Calculated properties

SevenNet-0 (machine-learned potential) run on MnAu3Cu in C2/c (remark: doubtful: it relaxed to a cell whose proportions differ from the given one's by over 8%) finished: bulk modulus = 105 GPa
GGA-PBEsol run on CrTa7 in I4/mmm, lattice fixed to that of V7Cr finished: bulk modulus = 553 GPa
r2SCAN+rVV10 run on AlB2-type TaB2 in P6/mmm finished: bulk modulus = 319 GPa [experiment: bulk modulus 336.3 GPa (AlB2-type hexagonal, powder, equation of state from high-pressure X-ray diffraction)]
GGA-PBEsol run on RuAlTa in Pmma finished: bulk modulus = 195 GPa